DFT results

r²SCAN+rVV10 gives the Tl4AlBr3Cl4 (10-10) surface (P63, no. 173) an ionization potential (IP) of 6.33 eV.

r2SCAN gives the (100) surface of AuGaAl (F-43m) a surface energy σ of 1.23 J m⁻².

r2SCAN predicts that the (201) surface of CsTi3O6 (Cm) (remark: may be polar) has a surface energy σ of 0.57 J m⁻².

r2SCAN gives RbBe2(BO3)F2 (RBBF) (R32, no. 155) a mean atomic volume of 12.5 A^3/atom. Measurements on it find a volume of 12.53 Å³/atom (293 K, diffraction).

PET-MAD, by classical dynamics at 300 K gives KTi6Ru6Al2Bi2 (P-4m2, no. 115) (temperature: 1200) a linear thermal expansivity at room temperature by molecular dynamics using a universal machine-learned force field of 12.5 ppm/K.

r2SCAN predicts that BeS (Cc) has a ΔHf of -1.15 eV per atom. As measured, BeS (F-43m) has a formation enthalpy of -233 kJ/mol (298 K, thermochemical tables).

r²SCAN+rVV10 gives GeSi2O6 (C2/c, no. 15) a calculated band gap Eg of 5.23 eV.

r²SCAN+U gives LiCuO2 (C2/c, no. 15) a ΔHf of -1.23 eV per atom.

HSE06 gives SnF3 (C2/c, no. 15) a calculated direct band gap of 4.95 eV and a calculated band gap with SOC of 4.94 eV.

GW (G₀W₀@r²SCAN) predicts that CsNa2BO3 (Pmmn, no. 59) has a calculated band gap Eg of 4.91 eV.

r²SCAN+rVV10 predicts that GaAlS3 (Cc, no. 9) has a magnetic moment of 0.00 μ_B/atom.

r2SCAN predicts that a (100) slab of SrSO4 (strontium sulfate) (I41/amd, no. 141) has a surface energy σ of 0.35 J m⁻².